MgAl2S2Se2 in R-3m, #166 was studied in MACE-MPA-0+D3(BJ) (machine-learned potential), where its bulk modulus B equals 52 GPa.

Within MACE-MPA-0 (machine-learned potential), Bi2RuFeO6 in R3, #146 is found to have a bulk modulus B of 101 GPa.

wurtzite ZnO in P63mc, #186 was studied in r²SCAN+rVV10, where its bulk modulus B equals 154 GPa. Experiment gives it a bulk modulus of 143.5 GPa (hexagonal, single crystal, 293 K, Reuss value from single-crystal elastic constants).

Within PET-MAD-S 1.6 (machine-learned potential), ScGaAl4N6 in Cm is found to have a bulk modulus B of 187 GPa.

Within DFT (PBEsol), C15 NaPt2 (at 2.5 GPa) is found to have a bulk modulus B of 152 GPa.

ZrTaN2 in P-3m1, #164 was studied in MACE-MPA-0 (machine-learned potential), where its bulk modulus B equals 295 GPa.

Li4Mg2SiGeO8 in Pm, #6 was studied in MACE-MPA-0 (machine-learned potential), where its bulk modulus B equals 86 GPa.

Within DFT (LDA), Fe in Fm-3m, #225 (remark: doubtful) is found to have a bulk modulus B of 349 GPa. Measurements on Fe (body-centered cubic, Im-3m) find a bulk modulus of 166.4 GPa (ultrasonic).

Within PET-OMat-S (machine-learned potential), AuAgI2 in R3m, #160 is found to have a bulk modulus B of 31 GPa.

Within PET-OMat-S (machine-learned potential), Sr2ZrNbO6 in P4/mmm, #123 is found to have a bulk modulus B of 160 GPa.

Within SevenNet-l3i5 (machine-learned potential), Al3Ti2 in R-3m, #166 is found to have a bulk modulus B of 78 GPa.

Within DFT (r2SCAN), SrPbO3 in Pm-3m, #221 is found to have a bulk modulus B of 128 GPa.

Within MACE-MPA-0 (machine-learned potential), NbW in Cmmm, #65 is found to have a bulk modulus B of 280 GPa.

Na2Te in P63/mmc, #194 was studied in DFT (r2SCAN), where its bulk modulus B equals 22 GPa.

InGa2Sb3 in P3m1, #156 was studied in PET-OMat-S (machine-learned potential), where its bulk modulus B equals 39 GPa.

Within MACE-MPA-0+D3(BJ) (machine-learned potential), RuNiSi2 in P21, #4 is found to have a bulk modulus B of 240 GPa.

Within SevenNet-l3i5 (machine-learned potential), RbNbSe3 in Amm2 is found to have a bulk modulus B of 44 GPa.

Within PET-OMat-S+D3(BJ) (machine-learned potential), Sb4S4BrI3 in Pm, #6 is found to have a bulk modulus B of 22 GPa.

Cd2SeTe in P3m1, #156 was studied in SevenNet-0 (machine-learned potential), where its bulk modulus B equals 36 GPa.

La2RuMnO6 in Fm-3m, #225 was studied in DFT (LDA), where its bulk modulus B equals 215 GPa.

Within PET-OMat-S (machine-learned potential), AuMnV2O7 in C2, #5 is found to have a bulk modulus B of 66 GPa.

Within PET-OMat-S (machine-learned potential), IrPtCu in P3m1, #156 is found to have a bulk modulus B of 233 GPa.

Li2Sc2SiGe3O12 in P1, #1 was studied in MACE-MPA-0 (machine-learned potential), where its bulk modulus B equals 101 GPa.

Within SevenNet-0 (machine-learned potential), LuPtBi in P42/mmc is found to have a bulk modulus B of 94 GPa.

zinc-blende GaSb was studied in DFT (PBE), where its bulk modulus B equals 46 GPa. In experiments on GaSb (F-43m), the bulk modulus is 56.1 GPa (4-coordinated).

InGaS2 in R3m, #160 was studied in DFT (LDA), where its bulk modulus B equals 38 GPa.

Within DFT (PBE), IrPdSi2 in Pmm2, #25 is found to have a bulk modulus B of 191 GPa.

Within DFT (PBEsol), rock-salt GeS in Fm-3m, #225 is found to have a bulk modulus B of 73 GPa. In the lab, GeS (alpha-SnS type, Pnma) shows a bulk modulus of 40.7 GPa.

Within DFT (LDA), gray tin (Sn) is found to have a bulk modulus B of 45 GPa. In the lab, it shows a bulk modulus of 43 GPa (diamond cubic (alpha)).

Au in Fm-3m, #225 was studied in DFT (PBE), where its bulk modulus B equals 140 GPa. As measured, it has a bulk modulus of 171.7 GPa (298 K, adiabatic, from single-crystal constants).

Within DFT (PBE), ScAl5N6 in R3, #146 is found to have a bulk modulus B of 179 GPa.

Within DFT (PBEsol), In6PN5 in P31m, #157 is found to have a bulk modulus B of 119 GPa.